With HSE06, we obtain for CaGa2Se4 [P-42m] a crystallographic density Dx of 4.025 g/cm³, a mean NN distance of 2.488 Å, a lattice parameter a of 5.489 Å, a cell parameter along the c axis of 6.783 Å and an average nearest-neighbor distance at the 4-coordinate Ca site of 2.836 Å. Measurements on CaGa2Se4 (BaIn2Se4 type, Fddd) find a density of 4.68 g/cm³ (directly measured density).
With HSE06+BSE, we obtain for Mg₇HgO₈ [Cmmm] a refractive index at 589 nm including excitonic effects of 2.032.
With r2SCAN+D4, we obtain for SrMg2TeO6 [R-3] a static dielectric constant κ of 11.2.
With LDA, we obtain for Mg₂CdZnTe₄ [I4̄] a directionally averaged hole effective mass (harmonic mean) of 0.263 m_e.
With PET-OMAD-S (machine-learned potential), we obtain for TiMoN [P4/nmm] a ΔEf of -1.22 eV/atom.
Calculations on MgScCu [Cmcm] (on the lattice of MgScPt) with HISS yield a calculated band gap of 0.00 eV.
Calculations on indium antimony telluride [Immm] (at 2 GPa) with PET-OMat-S (machine-learned potential) yield a lowest zone-center optical phonon frequency (negative if imaginary) of 32.98 cm^-1.
Calculations on Ti₃Rh [Fm3̄m] with PBEsol+SOC (remark: not the ground state) yield a net magnetization of 0.40 Bohr magnetons per atom.
Calculations on Si2S3O [C2] with HSE06 yield a lowest zone-center optical phonon frequency (negative if imaginary) of 102.2 cm^-1.
With PBEsol, we obtain for LaNi₃Si [P4mm] (remark: without LO-TO splitting) a highest Γ-point phonon frequency of 375 cm^-1.
With evGW0@PBEsol, we obtain for zinc-blende beryllium monoxide a calculated band gap of 9.73 eV. As measured, BeO (wurtzite, P63mc) has a band gap of 10.6 eV.
Calculations on Sr2PdAgP2 [P-6m2] with r²SCAN yield a near-Fermi-level density of states (DOS, window half-width ≈ 0.2 eV) of 0.202 states/eV per atom, a polarization-averaged intraband plasma energy of 3.697 eV, a Drude plasma frequency for light polarized in the basal plane of 4.527 eV, a c-axis unscreened plasma energy of 0.146 eV, a directionally averaged resistivity–mean free path product of 28.23 10⁻¹⁶ Ω m² and a resistivity–mean free path product in the basal plane of 18.83 10⁻¹⁶ Ω m².